Q: What does DFT (r2SCAN) give for Cu2ZnGeS4 [P-42m]?
A: The V/N is 18 Å3/atom.

Task: estimate the hybrid DFT (HSE06) result for Tl₂AuBr₃ [R-3, no. 148].
Answer: calculated smallest direct band-gap energy E_g,dir 2.68 eV

Q: What does r2SCAN+U give for NaCo₂As₃O₁₀ [P-1, no. 2]?
A: The maximum local magnetic moment is 2.62 Bohr magnetons, the saturation magnetic polarisation J_s is 0.00 T and the energy of the lowest non-ferromagnetic order relative to the ferromagnetic state is -4 meV per magnetic atom.

Task: estimate the hybrid DFT (HSE06) result for Li₂CdO₂ [Fdd2, no. 43].
Answer: formation energy per atom -1.5 eV atom⁻¹

Task: estimate the r2SCAN+rVV10 result for PO₂ [Cmc2₁, no. 36].
Answer: calculated E_gap 5.3 eV

Q: What does a learned potential, which relaxed it where DFT didn't give for BaPbFeO₃Br [P4/nmm, no. 129]?
A: The volume of the structure optimised with an ML potential alone is 17.83 Å3/atom, the formation energy (MLIP relaxation, no DFT) is -1.873 eV atom⁻¹ and the energy above the hull after geometry optimization with a machine-learning force field alone is 109 meV/atom.

Task: estimate the r2SCAN+rVV10 result for Cs₂Ag₂GeTe₄ [Ibam, no. 72].
Answer: density 5.62 g/cm³, formation energy with respect to competing phases -1 meV/atom and atomisation energy per atom 3.03 eV atom⁻¹

Task: estimate the DFT (r2SCAN) result for potassium metatantalate (KTaO₃) [C2/m, no. 12].
Answer: V/N 16 Å3/atom
Measurements on KTaO3 (Pm-3m) find a volume of 12.69 Å³/atom (298 K, diffraction).

Task: estimate the DFT (r2SCAN) result for NaNi₃O₆ [P-31m, no. 162] (remark: the magnetic order is undecided).
Answer: maximum local magnetic moment 0.46 Bohr magnetons, saturation magnetic polarisation J_s 0.10 T, Fermi-level spin polarization magnitude 100 % and energy of the lowest non-ferromagnetic order relative to the ferromagnetic state 0.0 meV per magnetic atom

Task: estimate the DFT (r2SCAN) result for Ag₂AuIn₄Pb₂ [I4/mmm, no. 139].
Answer: shear modulus 12.1 GPa and E 33.8 GPa

Task: estimate the AFQMC on cohesion (with the RPA's size correction) result for gamma-trisilicon tetranitride [Fd-3m, no. 227].
Answer: AFQMC atomization energy per atom 5.97 eV atom⁻¹ and relative correlation contribution to the cohesive energy 41 %
As measured, Si3N4 (α, P31c) has a cohesive energy of 3993.2 kJ/mol.

Q: What does hybrid DFT (HSE06) give for AgHg2InSe4 [I-42m]?
A: The calculated E_gap is 0.4 eV.